Within PBE+D3, a two-dimensional crystal of GaAs (gallium monoarsenide) (remark: doubtful) is found to have a density of states within about 0.2 eV of the Fermi level of 0.117 states/eV per atom.

Cs$_2$Ag$_2$TiTe$_4$ [P4$_2$/mcm] was studied in PBEsol, where its elastic constant C33 equals 30.05 GPa, its elastic constant C44 equals 12.40 GPa, its Poisson's ratio (Hill average) equals 0.277, its longitudinal speed of sound in a polycrystal equals 2.602 km/s, its transverse speed of sound in a polycrystal equals 1.444 km/s and its elastic Debye temperature equals 147.5 K.

Ge$_2$SiN$_4$ [Imma] (shear strain of +3.6% between the [001] and [100] directions) was studied in PBEsol, where its mean distance to the nearest neighbour equals 1.897 Å, its shortest distance from Ge to its first shell of neighbours equals 1.860 Å and its longest distance from Ge to its first shell of neighbours equals 1.992 Å.

Within TPSS, W$_2$Sn$_2$S$_6$TeSe [P3m1] is found to have a calculated band gap of 0.00 eV.

BaCdF$_2$Cl$_2$ [R$\bar{3}$m] was studied in HSE06@PBE, where its calculated band gap equals 5.35 eV.

In2Au2O3S3 [C2] was studied in HSE06@PBE, where its calculated smallest direct gap equals 1.584 eV.

Within LAK, δ-tantalum(III) nitride [Fm$\bar{3}$m] is found to have a volume of 10.9 Å³/atom. When TaN (P6/mmm) is measured, the volume is 11.31 Å³/atom (diffraction).

Within r2SCAN, AlBP2 [P-4m2] is found to have a calculated smallest direct gap of 0.968 eV.

Al$_2$PAs [P$\bar{4}$m2] (+1.2% equibiaxial strain in (001)) was studied in HSE06@PBE, where its calculated band gap equals 1.96 eV.

Ba$_2$ZrSnO$_6$ [P4/mmm] (cell parameters taken from Ba$_2$TiSnO$_6$) was studied in r2SCAN, where its mean distance to the nearest neighbour equals 2.194 Å and its mean distance from the Zr site to its 6 nearest neighbours equals 2.044 Å.

Sn3N4 [I-43d] was studied in PBEsol, where its calculated band gap equals 0.30 eV. In the lab, Sn3N4 (γ, spinel, Fd-3m) shows a band gap of 1.55 eV.

A two-dimensional crystal of Al$_2$SeS (in-plane strain: -2%, biaxial) was studied in HSE06@PBE, where its calculated band gap equals 2.87 eV.

Within PBEsol, L10 CoNi [P4/mmm] (at 10 GPa) is found to have a magnetic moment of 1.16 μB/atom. As measured, CoNi (alloy, Fm-3m) at ambient pressure has a saturation moment per atom of 1.235 μB (magnetic induction).

InAl$_2$NP$_2$ [I$\bar{4}$m2] was studied in PET-OMat-S (machine-learned potential), where its bulk modulus equals 92 GPa.

La$_2$YLuO$_6$ [P3m1] was studied in PBE (remark: without LO-TO splitting), where its highest zone-center phonon equals 526 cm-1.

YSc$_2$In$_2$N$_5$ [Imm2] (ε_[100] = -1%, uniaxial) was studied in PBE, where its electron effective mass equals 0.28 m_e.

Within r2SCAN, NaGe$_5$ [P$\bar{4}$2$_1$m] (ε_[110] = +2%, uniaxial) is found to have a volume of 20.9 Å³/atom.

Within EAM (force field), Ti$_2$CuNiAl$_8$ [P4/mmm] is found to have a volume of 20.0 Å³/atom.

cubic BaZrO3 [Pm-3m] was studied in PBEsol, where its shear modulus (Hill average) equals 98.28 GPa, its Young's modulus (Hill average) equals 245.6 GPa, its elastic constant C11 equals 325.8 GPa, its elastic constant C12 equals 82.29 GPa and its elastic constant C44 equals 85.14 GPa. As measured, it has a shear modulus of 103 GPa (cubic perovskite) and a Young's modulus of 240.5 GPa (polycrystal, 96% dense, 298 K).

Within PBE+D3(BJ), GeC (germanium carbide) [R$\bar{3}$m] (at 1.5 gigapascals) is found to have a volume of 14.8 Å³/atom.

Hf$_2$ZrTiSe$_8$ [P$\bar{4}$2m] was studied in MACE-MPA-0 (machine-learned potential), where its volume equals 23.5 Å³/atom.

LaBiAl2O6 [I-42m] (+2.4% biaxial strain in the (001) plane) was studied in r2SCAN, where its lattice constant a equals 5.453 Å, its lattice constant c equals 7.472 Å, its density equals 7.442 g/cm³, its mean distance to the nearest neighbour equals 2.024 Å, its shortest distance from O to its first shell of neighbours equals 1.868 Å and its longest distance from O to its first shell of neighbours equals 1.949 Å.

Within r2SCAN+D3(BJ)-ATM, CdZnO$_2$ [P$\bar{4}$m2] is found to have a lowest optical phonon at the zone centre (negative if imaginary) of 95.64 cm⁻¹.

Si$_6$C$_5$Ge [Cm] (shear strain of +3% between the [100] and [010] directions) was studied in PET-OMAD-S (machine-learned potential), where its energy relative to the unstrained cell equals 3.256 meV/atom and its shear stress equals 2.892 GPa.

Ru$_5$Ni$_3$Ge$_4$ [Pmm2] (cell parameters taken from Co$_5$Ni$_3$Ge$_4$) was studied in PBEsol, where its mean distance to the nearest neighbour equals 2.309 Å and its mean distance from the Ru site to its first shell of neighbours equals 2.551 Å.

Within MACE-MPA-0 (machine-learned potential), AgMnAsS3 [Cc] (remark: not the ground state; without LO-TO splitting) is found to have a highest zone-center phonon of 350 cm-1.

fluorite-type CoSi2 [Fm-3m] was studied in PET-MAD-S 1.6 (machine-learned potential), where its lowest optical phonon at the zone centre (negative if imaginary) equals 300.3 cm⁻¹.

A two-dimensional crystal of AuGaSSe was studied in PBE (remark: without LO-TO splitting), where its highest zone-center phonon equals 295 cm-1.

AuAgIn [F$\bar{4}$3m] was studied in RPBE, where its volume equals 23.8 Å³/atom.

Within PBEsol, LiBi [P4/mmm] (ε_[100] = +1.6%, uniaxial) (remark: doubtful: the k-mesh, or the interpolation on it, may be too coarse) is found to have a volume of 23.0 Å³/atom.

Within SevenNet-l3i5 (machine-learned potential), Ba$_2$ZrNbO$_6$ [P4/mmm] is found to have a formation energy of -2.98 eV/atom.

Within SevenNet-0 (machine-learned potential), SbGaN$_2$ [P3m1] (remark: without LO-TO splitting) is found to have a highest zone-center phonon of 590 cm-1.